Calculated properties

MgGeO<sub>3</sub> (space group C2/m) by RPBE -> cell volume per atom 11.9 Å^3/atom [lab value: MgGeO3 (C2/c): volume 10.88 Å³/atom (293 K, diffraction)]
ordered Ga<sub>1.5</sub>Al<sub>0.5</sub>O<sub>3</sub> (space group R3) by PBEsol -> cell volume per atom 9.4 Å^3/atom